Calculated properties

formula & space group & case & observed & method & remark & result \\
\hline
SnTa$_2$O$_6$ & C2/m & - & SnTa2O6 (Cc): volume 12.85 Å³/atom (diffraction) & MACE-MPA-0 (machine-learned potential) & - & average volume per atom 15.0 Å^3/atom \\
wurtzite boron nitride & - & Cl-for-N substitution ($\mathrm{Cl_{N}}$), sublattice concentration 1/36 & - & r2SCAN & - & substitutional energy 13.66 eV \\
FeMn$_3$P$_2$ & Pm & Cu-for-Fe substitution ($\mathrm{Cu_{Fe}}$), sublattice concentration 1/4 & - & r2SCAN+rVV10 & doubtful: the run may have ended in a false, metastable or unconverged electronic or spin state & density of electronic states g(E) within roughly 0.4 eV on either side of the Fermi level 0.601 states/eV per atom; near-E$_F$ spin polarization 0.65 %; net spin magnetization integrated over the cell 10.38 Bohr magnetons \\
LaMgNO(100) & Pca2$_1$ & 5.7 Å thick & - & SevenNet-l3i5 (machine-learned potential) & - & surface energy per unit area 0.69 J/m² \\
Gd2Te3 & Pnma & - & - & PBEsol & - & maximum local spin moment 6.977 Bohr magnetons \\
Ga$_4$PdPtSc$_2$(010) & Amm2 & 8.4 Å thick & - & HSE06 & doubtful: it includes the strain energy of another functional's geometry & surface energy per unit area 1.58 J/m² \\
CoCaSb$_2$ & - & slab model of the (101) surface, roughly 8 angstroms thick, using the ordered phase's crystallographic axes, outermost antimony atoms replaced by phosphorus & - & PBEsol+DMFT & - & maximum long-time d-shell magnetic moment in the paramagnetic phase 0.387 Bohr magnetons; maximum short-time (τ = 0) d-shell moment 1.422 Bohr magnetons; quasiparticle mass renormalization 1.514 \\
Ga$_6$Ti$_{10}$N & P$\bar{3}$1m & - & - & WC & - & density of electronic states g(E) within roughly 0.4 eV on either side of the Fermi level 0.932 states/eV per atom \\